We ran r²SCAN+U+rVV10 on Al₄Cr₅Se₁₂ (No. 10) and found that its volume is 22.4 Å³/atom.
When MgNiSi (Pnma) is calculated with DFT (r2SCAN), the volume is 14.1 Å³/atom.
We ran DFT (PBEsol) on LuCoAl (No. 62) and found that its volume is 16.5 Å³/atom.
We ran DFT (PBEsol) on Ti₂Al₃ (No. 12) and found that its volume is 15.6 Å³/atom.
When YAlO₃ (No. 167) is calculated with DFT (r2SCAN), the volume is 10.1 Å³/atom. Experimentally, YAlO3 (P63/mmc) has a volume of 12.34 Å³/atom (diffraction).
We ran DFT (r2SCAN) on BaSc₂OTe₂ (No. 123) and found that its volume is 25.3 Å³/atom.
We ran r²SCANh on Lu₁₂BiTa₃O₂₈ (No. 3) and found that its volume is 12.8 Å³/atom.
We ran DFT (r2SCAN) on Cs₂RbLuH₆ (No. 38) and found that its volume is 21.3 Å³/atom.